{"formula": "Hf3Se5", "sg": "#157", "xc": "vdW-DF-cx", "remark": "the magnetic order is undecided", "largest atomic moment [μB]": 0.09, "magnetisation [T]": 0.06, "size of the spin polarisation at Fermi level [%]": 10}
{"formula": "B6Co21W2", "sg": "#225", "xc": "DFT (r2SCAN)", "largest atomic moment [μB]": 2.12, "magnetisation [T]": 1.02, "size of the spin polarisation at Fermi level [%]": 43, "lead of parallel spins over the best other order [meV per magnetic atom]": 19}
{"formula": "CrMoO6Sr2", "sg": "#87", "xc": "DFT (r2SCAN)", "largest atomic moment [μB]": 2.19, "magnetisation [T]": 0.20, "size of the spin polarisation at Fermi level [%]": 100, "lead of parallel spins over the best other order [meV per magnetic atom]": 128}
{"formula": "NaO8V4", "sg": "#8", "xc": "hybrid DFT (HSE06)", "largest atomic moment [μB]": 1.48, "magnetisation [T]": 0.41, "lead of parallel spins over the best other order [meV per magnetic atom]": 1}
{"formula": "CoCu8Ga7O16", "sg": "#1", "xc": "DFT (r2SCAN)", "remark": "the magnetic order is undecided", "largest atomic moment [μB]": 2.44, "magnetisation [T]": 0.12, "lead of parallel spins over the best other order [meV per magnetic atom]": 1}
{"formula": "LiCuVO4 (lithium copper vanadate)", "sg": "#74", "xc": "DFT (r2SCAN)", "largest atomic moment [μB]": 0.67, "magnetisation [T]": 0.00, "lead of parallel spins over the best other order [meV per magnetic atom]": -4, "measured": "ordered moment 0.31 μB (orthorhombically distorted inverse spinel, single crystal, for Cu, elastic neutron diffraction), saturation moment per atom 0.1643 μB (single crystal, in a saturating field, along c, 1.3 K, pulsed-field magnetisation)"}
{"formula": "Sc2Mg3Co", "sg": "P4/mmm", "xc": "DFT (r2SCAN)", "largest atomic moment [μB]": 1.52, "magnetisation [T]": 0.00, "size of the spin polarisation at Fermi level [%]": 0.00, "lead of parallel spins over the best other order [meV per magnetic atom]": -10}
{"formula": "Al6Lu17O36V", "sg": "#1", "xc": "DFT (r2SCAN)", "remark": "the magnetic order is undecided", "largest atomic moment [μB]": 1.55, "magnetisation [T]": 0.03, "lead of parallel spins over the best other order [meV per magnetic atom]": 0.0}
{"formula": "LiPd6Pt", "sg": "#225", "xc": "DFT (r2SCAN)", "remark": "the magnetic order is undecided", "largest atomic moment [μB]": 0.18, "magnetisation [T]": 0.11, "size of the spin polarisation at Fermi level [%]": 5, "lead of parallel spins over the best other order [meV per magnetic atom]": 0.0}
{"formula": "GeNSc3", "sg": "#127", "xc": "DFT (r2SCAN)", "largest atomic moment [μB]": 0.16, "magnetisation [T]": 0.12, "size of the spin polarisation at Fermi level [%]": 11, "lead of parallel spins over the best other order [meV per magnetic atom]": 11}
{"formula": "CrO", "sg": "Pmmn", "xc": "r²SCAN+U", "largest atomic moment [μB]": 2.99, "magnetisation [T]": 0.00}
{"formula": "Li2FeSiO4", "sg": "Pmn21", "xc": "hybrid DFT (HSE06)", "largest atomic moment [μB]": 3.34, "magnetisation [T]": 0.00, "lead of parallel spins over the best other order [meV per magnetic atom]": -5}
{"formula": "FeLi2Pd3", "sg": "#123", "xc": "DFT (r2SCAN)", "largest atomic moment [μB]": 3.47, "magnetisation [T]": 0.57, "size of the spin polarisation at Fermi level [%]": 54, "lead of parallel spins over the best other order [meV per magnetic atom]": 4}
{"formula": "W2O5", "sg": "Cmmm", "xc": "DFT (r2SCAN)", "largest atomic moment [μB]": 0.18, "magnetisation [T]": 0.00, "size of the spin polarisation at Fermi level [%]": 0.00, "lead of parallel spins over the best other order [meV per magnetic atom]": -16}
{"formula": "GdMoO6Sr2", "sg": "#14", "xc": "r²SCAN+U", "remark": "the magnetic order is undecided", "largest atomic moment [μB]": 6.82, "magnetisation [T]": 0.49, "lead of parallel spins over the best other order [meV per magnetic atom]": -1}
{"formula": "CrNaO8W2", "sg": "#13", "xc": "r²SCAN+U", "largest atomic moment [μB]": 2.41, "magnetisation [T]": 0.00, "lead of parallel spins over the best other order [meV per magnetic atom]": -5}
{"formula": "K2MnSe2", "sg": "#72", "xc": "DFT (r2SCAN)", "largest atomic moment [μB]": 4.18, "magnetisation [T]": 0.00, "lead of parallel spins over the best other order [meV per magnetic atom]": -159}
{"formula": "pyrochlore gadolinium stannate", "xc": "DFT (r2SCAN)", "largest atomic moment [μB]": 6.86, "magnetisation [T]": 0.00, "lead of parallel spins over the best other order [meV per magnetic atom]": -3, "measured": "ordered moment 6 μB (pyrochlore, for Gd, 0.1 K, powder neutron diffraction)"}
{"formula": "Cu2MnSn", "sg": "#225", "xc": "DFT (r2SCAN)", "largest atomic moment [μB]": 3.98, "magnetisation [T]": 0.81, "size of the spin polarisation at Fermi level [%]": 21, "lead of parallel spins over the best other order [meV per magnetic atom]": 102, "measured": "ordered moment 4.1 μB (Heusler, for Mn), saturation moment per atom 1.02 μB (printed as average moment per Mn atom)"}
{"formula": "AuC48Mg31", "sg": "#8", "xc": "DFT (r2SCAN)", "largest atomic moment [μB]": 0.17, "magnetisation [T]": 0.00, "lead of parallel spins over the best other order [meV per magnetic atom]": -1}
{"formula": "Rh2Sn", "sg": "#62", "xc": "DFT (r2SCAN)", "remark": "the magnetic order is undecided", "largest atomic moment [μB]": 0.21, "magnetisation [T]": 0.08, "size of the spin polarisation at Fermi level [%]": 25, "lead of parallel spins over the best other order [meV per magnetic atom]": 4}
{"formula": "CaFeO2", "sg": "#113", "xc": "r²SCAN+U+rVV10", "largest atomic moment [μB]": 3.34, "magnetisation [T]": 0.00, "lead of parallel spins over the best other order [meV per magnetic atom]": -98}
{"formula": "CuS32Ti15", "sg": "#8", "xc": "DFT (r2SCAN)", "remark": "the magnetic order is undecided", "largest atomic moment [μB]": 0.27, "magnetisation [T]": 0.01, "lead of parallel spins over the best other order [meV per magnetic atom]": 0.0}
{"formula": "AlCa2O5V", "sg": "#46", "xc": "DFT (r2SCAN)", "largest atomic moment [μB]": 1.40, "magnetisation [T]": 0.00, "lead of parallel spins over the best other order [meV per magnetic atom]": -23}